DFT results

Q: What does PBEsol give for WC-type WN?
A: The average volume per atom is 10 Å³ per atom.
In experiments on it, the volume is 10.23 Å³/atom (diffraction).